Computed values

According to SevenNet-l3i5 (machine-learned potential), Li2Nb2O3S3 (No. 146) has a lowest zone-center optical phonon frequency (negative if imaginary) of 38.62 cm-1.
At the DFT (PBE) level, V2Pd2AgSb4 (No. 139) shows a ΔEf of 0.1 eV per atom.
According to DFT (PBEsol), PbZnSeTe (R3m) (on the lattice of PbCdSeTe) has a mean nearest-neighbor separation of 2.803 Å and a mean bond length between the Zn site and its 6 nearest neighbours of 2.908 Å.
At the DFT (PBEsol) level, zinc-blende SiGe (No. 216) (+0.5% equibiaxial strain in (001)) shows an average volume per atom of 21 Å3/atom.
According to GFN1-xTB (tight binding), hcp Cu (No. 194) has a lowest zone-center optical phonon frequency (negative if imaginary) of 63.87 cm-1.
According to DFT-LDA, GeScInTe4 (No. 160) has a N(E) within ~0.2 eV of EF of 0.357 states/eV per atom, a G_VRH of 10.02 GPa, a Hill-averaged Young's modulus of 27.74 GPa, an elastic constant C11 of 71.54 GPa, an elastic constant C12 of 31.73 GPa and an elastic constant C13 of 24.08 GPa.
According to DFT (PBE), TaNbAsP (No. 8) (uniaxially strained by +1.5% along [010], zero transverse strain) has a calculated E_gap of 0.0 eV.
At the r2SCAN meta-GGA level, Hg2SSe (No. 166) (remark: without LO-TO splitting) shows a highest phonon wavenumber at q = 0 (without LO–TO splitting) of 188 cm-1.
According to DFT (PBE), a 2D sheet of B2PN (uniaxial Δa/a0 = -0.8%, with a the shortest lattice vector) has a resulting in-plane strain in the transverse direction of 0.197 %.
At the MS2 level, rock-salt AlAs (Fm-3m) (remark: without LO-TO splitting) shows a highest phonon wavenumber at q = 0 (without LO–TO splitting) of 168 cm-1. Experiment gives AlAs (zinc blende, F-43m) a highest zone-centre phonon of 363 cm⁻¹ (Raman).
According to DFT (PBE), MoCo2Ni (No. 25) (same cell size and shape as MnCo2Ni) has a net magnetic moment μ of 0.4 μB/atom.
According to SCAN, Mg4HfSnO8 (P2/m) has a me* of 0.42 m₀.